| Compound | Symmetry | Method | Result | observed |
|---|---|---|---|---|
| tetragonal AuSiNS | #126 | r2SCAN+rVV10 | net magnetic moment μ 0.0 μB/atom | - |
| orthorhombic ZrCa₃O₅ | #58 | r²SCAN | formation energy -3.4 eV atom⁻¹ | - |
| rhombohedral Sn₂Sr | #166 | r2SCAN+rVV10 | formation energy -0.6 eV atom⁻¹ | - |
| half-Heusler BiNiY | - | r²SCAN | formation energy -0.8 eV atom⁻¹ | - |
| cubic Mn₄B | #221 | r²SCAN | volumetric mass density 5.84 g/cm³; decomposition energy (negative if stable) 156 meV atom⁻¹; E_coh per atom 3.85 eV atom⁻¹; N(E_F) 0.41 per eV per atom | Mn4B (orthorhombic, Fddd): density 6.87 g/cm³ (theoretical density) |
| monoclinic CoNiSe₄ | #14 | r²SCAN | volume per atom 18 A^3/atom | - |
| rhombohedral bismuth ferrite | #161 | r²SCAN | site magnetic moment (max.) 3.75 μ_B; magnetisation μ_0M 0.00 T; energy gain of the FM state over the most stable alternative spin configuration -280 meV per magnetic atom | ordered moment 3.9 μB (for Fe, give or take 0.2, including the spin that spreads onto neighbouring oxygen, at 5 K, by inelastic neutron scattering, on a single crystal); BiFeO3 (R3c): saturation magnetisation 0.0146 T (nanostructure, 300 K, weak ferromagnetism, nanocrystalline film, from hysteresis loop) |
| V9Os3Ir2B22 | P-6m2 | r²SCAN | shear modulus 215 GPa | - |